Computed values

## AgP3O8 (C2/m, No. 12)
DFT-PBEsol results
volume: 12.2 Å³/atom

## Ag7Co (Fm-3m, No. 225)
DFT-PBEsol results
remark: not the ground state
density of states within about 0.2 eV of the Fermi level: 0.579 states/eV per atom
spin polarisation near the Fermi level: -50.83 %
shear modulus (Hill average): 39.55 GPa
Young's modulus (Hill average): 107.1 GPa
elastic constant C11: 151.2 GPa
elastic constant C12: 107.5 GPa

## L12 PtFe3, parallel spins
mBEEF results
volume: 12.8 Å³/atom
measured: PtFe3 (Pm-3m): volume 12.97 Å³/atom (diffraction)

## InAgS2 (R-3m, No. 166), external pressure of 8 GPa
PET-MAD-S 1.6 (machine-learned potential) results
volume: 18.3 Å³/atom
measured: InAgS2 (R-3m) at ambient pressure: volume 19.76 Å³/atom (diffraction)

## α-Ti, (11-20)-plane biaxial strain: +1%
hybrid DFT (HSE06) results
theoretical band gap: 0.00 eV
measured: unstrained Ti (P63/mmc): band gap 0 eV (a metal, no gap)

## InCuSe2 (C2/m, No. 12)
hybrid DFT (HSE06) results
density of states within about 0.4 eV of the Fermi level: 0.225 states/eV per atom

## SnSb2Te4 (R-3m), +1.5% uniaxial strain along [1-100]
vdW-DF-C09 results
theoretical smallest direct gap: 0.212 eV

## Co4NbGe5 (P4/mmm, No. 123)
DFT (r2SCAN) results
net moment: 0.35 μB/atom

## CuCd2AlTe4 (I-42m)
DFT (r2SCAN) results
energy of formation: -0.49 eV/atom

## PtSrSb2O6 (R3, No. 146)
hybrid DFT (HSE06) results
remark: doubtful
hole mass (harmonic mean over directions): 2.163 m_e

## Cd6S2SeTe3 (Cm, No. 8), (001)-plane biaxial strain: +2%
MS2 results
mean electron mass: 0.09 m_e

## Ba2CoLiN (P4/mmm)
hybrid DFT (HSE06) results
energy of formation: -0.02 eV/atom

## AgMgBa6 (I4/mmm, No. 139)
HSE03 results
elastic constant C33: 17.86 GPa
elastic constant C44: 8.79 GPa
Poisson's ratio (Hill average): 0.217
longitudinal speed of sound in a polycrystal: 2.382 km/s
transverse speed of sound in a polycrystal: 1.433 km/s
elastic Debye temperature: 125.7 K

## BaOsGeO6 (P312), +2.4% shear strain between [1-100] and [11-20]
AM05 results
theoretical band gap: 0.00 eV

## InCd2Ag3Ba3Ge6 (F222, No. 22)
DFT (r2SCAN) results
volume: 24.1 Å³/atom

## SiSb4Te7 (P-3m1)
HSE12s results
theoretical smallest direct gap: 0.465 eV

## CrCaO3 (Pm-3m, No. 221)
DFT-PBEsol results
remark: not the ground state
energy of formation: -2.44 eV/atom

## C2H4N2S2 (P21/c)
GW (G₀W₀@r2SCAN) results
theoretical smallest direct gap: 4.033 eV

## TiZrHf2N4 (C2/m, No. 12)
DFT (r2SCAN) results
density of states within about 0.2 eV of the Fermi level: 0.356 states/eV per atom

## ZrS2, two-dimensional crystal, keeping the SnS2 lattice
DFT (r2SCAN) results
electron affinity: 5.26 eV

## Ga5Sb2AsTe3 (Pmm2, No. 25), keeping the Ga5Sb2AsSe3 lattice
HISS results
theoretical smallest direct gap: 1.071 eV

## NbV5Ta (P-1, No. 2), external pressure of 5 GPa
DFT-PBEsol results
density of states within about 0.4 eV of the Fermi level: 1.444 states/eV per atom

## Ga2Al4N3As3 (Cm)
PET-OMAD-S (machine-learned potential) results
energy of formation: -0.49 eV/atom

## Sn2CuSb3 (Cm, No. 8)
DFT-PBEsol results
mean distance from the Cu site to its 4 nearest neighbours: 2.518 Å

## SrSnZr2O6 (R3), at 4 GPa
hybrid DFT (HSE06) results
change in volume: -11.53 %

## Al2In3Sc2N7 (I4mm, No. 107)
GW (G₀W₀@r2SCAN) results
theoretical band gap: 1.15 eV

## InYOSe2 (P4/nmm, No. 129)
MACE-MPA-0 (machine-learned potential) results
elastic constant C44: 26.52 GPa
Poisson's ratio (Hill average): 0.301
longitudinal speed of sound in a polycrystal: 4.362 km/s
transverse speed of sound in a polycrystal: 2.329 km/s
elastic Debye temperature: 276.5 K

## YSc2Pd3 (P4/mmm), at 2.5 GPa
DFT (r2SCAN) results
theoretical band gap: 0.00 eV

## Ag3PS4 (I-42m, No. 121)
DFT-PBEsol results
volume: 20.8 Å³/atom
measured: Ag3PS4 (Pmn21): volume 21.32 Å³/atom (diffraction)

## AlW2Nb (I4/mmm, No. 139)
DFT-PBEsol results
volume: 15.8 Å³/atom

## CdFeMn (Pnma, No. 62)
DFT (r2SCAN) results
lowest optical phonon at the zone centre (negative if imaginary): 58.86 cm⁻¹

## Zr6CN4O (C2, No. 5)
DFT (r2SCAN) results
volume: 12.3 Å³/atom